At the HSE06 hybrid DFT level, K4HClBr2 [P2/m] shows a calculated direct band gap of 5.013 eV.
According to HSE06 hybrid DFT, GaLuNb2O8 [Cm, No. 8] has a calculated direct band gap of 5.302 eV.
According to r2SCAN meta-GGA, wurtzite MgTe [P63mc] has a calculated direct band gap of 3.159 eV. In the lab, it shows a band gap of 3.49 eV (β, wurtzite, direct).
According to HSE06 hybrid DFT, In5GaP4As2 [P3m1] has a calculated direct band gap of 0.747 eV and a hole effective mass (harmonic mean over directions) of 0.155 m_0.
At the SOGGA11-X level, TeO3 [R-3c] (-1% biaxial strain in the (0001) plane) shows a calculated direct band gap of 5.231 eV, a total energy per atom referenced to zero strain of 1.530 meV per atom and a half-trace of the in-plane stress tensor (compression negative) of -1.702 GPa.
According to HSE06 hybrid DFT, F3SnTl [R-3, No. 148] has a calculated direct band gap of 4.468 eV.
According to DD-r²SCANH, Al4PAs3 [R3m] (+1% biaxial strain in the (0001) plane) has a calculated direct band gap of 2.963 eV.
According to HSE06@PBE, N2SrZn2 [P-3m1, No. 164] has a calculated direct band gap of 1.786 eV. When it is measured, the band gap is 1.6 eV (powder).
According to B3LYP, BaSb [P-6m2] has a calculated direct band gap of 1.978 eV.
According to GGA-PBEsol, AlFK2O2 [P-3m1, No. 164] (with the lattice vectors of K2RhO2F) has a calculated direct band gap of 3.571 eV.
At the GGA-PBEsol level, CaAg2Te2 [P-3m1] shows a calculated direct band gap of 0.914 eV.
According to r²SCANh+SOC, BaIn2Te4 [Cccm] has a calculated direct band gap of 1.865 eV.
According to WC, CsKLi2ZrSe4 [P2] has a calculated direct band gap of 2.442 eV.
At the r²SCAN+D4 level, Rb2TeS2 [Cmc21] (+3% biaxial strain in the (001) plane) shows a calculated direct band gap of 1.388 eV.
According to SCAN0, Al2B3N5 [R3m, No. 160] (at a pressure of 5 GPa) has a calculated direct band gap of 6.307 eV.
According to HSE06 hybrid DFT, Fr2AsOCl4F [I4mm] (-2.4% uniaxial strain along [001]) has a calculated direct band gap of 3.571 eV.
According to evGW0@PBEsol, CsSnF3 [R3c] has a calculated direct band gap of 6.582 eV.
According to DFT-LDA, Ag5Ba2BiSSe5 [Cm, No. 8] has a calculated direct band gap of 0.902 eV.
According to HSE06 hybrid DFT, Br6Fr2InTl [Fm-3m, No. 225] has a calculated direct band gap of 3.360 eV and a hole effective mass (harmonic mean over directions) of 0.580 m_0.
According to HSE06 hybrid DFT, GeS2 [P3121, No. 152] (+1.5% (0001) biaxial strain) has a calculated direct band gap of 3.021 eV, a total energy per atom referenced to zero strain of 1.897 meV per atom and a half-trace of the in-plane stress tensor (compression negative) of 0.830 GPa.
According to HSE06 hybrid DFT, Cu2ZnGeTe4 [I-4] (+2% uniaxial strain along [100], other dimensions held) has a calculated direct band gap of 0.666 eV.
At the HSE06 hybrid DFT level, LuIn3GaN5 [R3m] shows a calculated direct band gap of 1.239 eV.
According to DFT-LDA, BaLiN [Pnma, No. 62] has a calculated direct band gap of 0.537 eV.
At the HSE06 hybrid DFT level, MgZnSn2As4 [I-4] (-1% biaxial strain in the (100) plane) shows a calculated direct band gap of 0.961 eV, a total energy per atom referenced to zero strain of 1.400 meV per atom and a half-trace of the in-plane stress tensor (compression negative) of -0.836 GPa.